Computed values

[DFT (PBEsol)] Sr₂ZrRuO₆ (C2/m), uniaxially strained by +1% along [100]: mean density of states in a window of roughly ±0.2 eV centred on EF = 0.276 states/eV per atom, DOS spin polarization near EF = -95.29 %, maximum spin magnetic moment on a single atom = 1.338 Bohr magnetons
[DFT (PBE)] TiGe (F-43m), on the lattice of PbGe: calculated energy band gap = 0.42 eV
[DFT (PBEsol)] MnFeGe (P6₃/mmc), biaxial ε∥ = +0.5%, (0001) plane: average volume per atom = 11.8 Å³/atom
[MACE-MPA-0+D3(BJ) (machine-learned potential)] CaMg₂Sb₂ (P-3m1), uniaxially strained by -1.2% along [1-100]: average volume per atom = 27.4 Å³/atom; vs measured: unstrained CaMg2Sb2 (P-3m1): volume = 28.51 Å³/atom (diffraction)
[PW91] HfZrO₄ (P2₁/c) (remark: doubtful: it includes the strain energy of another functional's geometry): total energy with respect to the R-3m structure = -39.61 meV atom⁻¹
[DFT (PBEsol)] Ga₂BP₃ (Imm2), at 10 gigapascals: orientationally averaged effective hole mass (harmonic average) = 0.252 m_0
[PET-OMat-S+D3(BJ) (machine-learned potential)] cubic SrF₂, biaxial ε∥ = -0.75%, (001) plane: E_strained − E_unstrained = 0.753 meV atom⁻¹, mean in-plane stress (negative in compression) = -0.996 GPa
[HSE06@PBE] Ge4SSe2Te (Pm), +2% biaxial strain in the (001) plane: calculated direct gap Eg,dir = 1.284 eV
[PBE+U] Ba₂Eu₃Si₇ (P-62m): calculated k-mesh bandgap (can be wider than the actual bandgap, values under 0.1 eV given as 0) = 0.00 eV
[DFT (PBE)] AuAsP2O7 (C2): conduction-band effective mass = 1.52 m_0
[DFT (PBEsol)] Ga2AlAs3 (P3m1) (remark: without LO-TO splitting): highest phonon wavenumber at q = 0 (without LO–TO splitting) = 363 cm-1
[DFT-LDA] Pt₃Fe (Pm-3m), fixed Ni₃Fe cell: mean density of states in a window of roughly ±0.2 eV centred on EF = 1.193 states/eV per atom, maximum spin magnetic moment on a single atom = 0.000 Bohr magnetons; vs measured: unstrained Pt3Fe (phase not stated): ordered moment = 3.3 μB (for Fe)